Computed values

According to PET-OMAD-S+D3(BJ) (machine-learned potential), chalcopyrite AgGaSe$_2$ (+2.4% uniaxial strain along [110]) has a volume of 23.6 Å³ per atom. Measurements on unstrained AgGaSe2 (I-42d) find a volume of 24.42 Å³/atom (diffraction).
At the SOGGA level, YFe2Ga2C in P4/mmm (-1.5% biaxial strain in the (001) plane) (remark: without LO-TO splitting) shows a highest zone-center phonon of 648 cm⁻¹.
According to MACE-MPA-0 (machine-learned potential), Sr2LaFe3O9 in P-3m1 has a volume of 12.1 Å³ per atom.
According to MS0, SrMgGaAl$_2$ in #44 (remark: doubtful: it includes the strain energy of another functional's geometry) has a formation energy of -0.32 eV per atom.
At the r2SCAN level, K2LaBiTe4 in P2/m (remark: without LO-TO splitting) shows a highest zone-center phonon of 143 cm⁻¹.
At the SevenNet-0 (machine-learned potential) level, Ba$_3$CuN$_2$O in #123 shows a volume of 22.3 Å³ per atom.
According to PBEsol, GeSiC2 in R3m (+0.5% uniaxial strain along [0001]) has a volume of 11.6 Å³ per atom.
According to PBEsol, Au$_3$TaTe$_4$ in #215 has an electron effective mass of 0.84 electron masses.
At the MACE-MPA-0 (machine-learned potential) level, ordered In$_{0.2}$Al$_{0.8}$P$_{0.8}$As$_{0.2}$ in #160 (-1% uniaxial strain along [1-100]) shows a volume of 22.2 Å³ per atom.
According to G0W0+BSE, NaScGeO4 in I-4 has a binding energy of the lowest direct exciton of 1.056 eV and a refractive index at 589 nm with excitons of 1.676.
According to PET-MAD-S 1.6 (machine-learned potential), Cd$_2$AgZn in #99 (remark: doubtful: it relaxed to a cell whose proportions differ from the given one's by over 8%) has a volume of 18.4 Å³ per atom.
At the PET-OMat-S (machine-learned potential) level, CuHg$_2$GaTe$_4$ in #82 shows a bulk modulus of 40 GPa.
According to HSE06, Hf$_2$S in #194 (+1.5% biaxial strain in the (0001) plane) has a computed band gap of 0.00 eV.
According to r2SCAN, WIr$_2$ in #63 (on the lattice of WNi2) has an electron-phonon coupling constant λ of 0.302 and an electrons' mean free path at 300 K of 11.36 nm.
At the SOGGA level, CdMg2Zn2S2Te3 in Cm shows an electron effective mass of 0.14 electron masses.
At the r2SCAN level, KLi$_2$SbS$_4$ in #121 shows a static dielectric constant of 7.3.
At the PBEsol+DMFT level, AlB2-type CrB2 in P6/mmm (+2.25% shear strain between [1-100] and [11-20]) shows a computed band gap of 0.00 eV. When unstrained CrB2 (P6/mmm) is measured, the band gap is 0 eV (a metal, no gap).
According to PBEsol, MgCdSnS$_3$ in #156 has a computed band gap of 0.53 eV.
At the PET-OMat-S (machine-learned potential) level, Co4Ni2Al5In in I4/mmm shows a transverse speed of sound in a polycrystal of 3.140 km/s and an elastic Debye temperature of 452.1 K.
At the r2SCAN level, HfSe in #109 (remark: doubtful: the gap is so narrow that the bands may be crossed or inverted) shows a computed smallest direct gap of 0.063 eV.
According to SevenNet-0+D3(BJ) (machine-learned potential), PbCd$_3$Se$_2$S$_2$ in #5 has a volume of 29.0 Å³ per atom.
At the AK13 level, HfTeH$_2$ in #160 shows a computed band gap of 1.17 eV.
According to HSE06, NiAg$_3$ in #12 has a density of states within about 0.4 eV of the Fermi level of 0.246 states/eV per atom and a largest spin moment on one atom of 1.008 μB.
At the r2SCAN level, NaBaOH in #129 (remark: doubtful) shows a hole mass (harmonic mean over directions) of 1.458 m_e.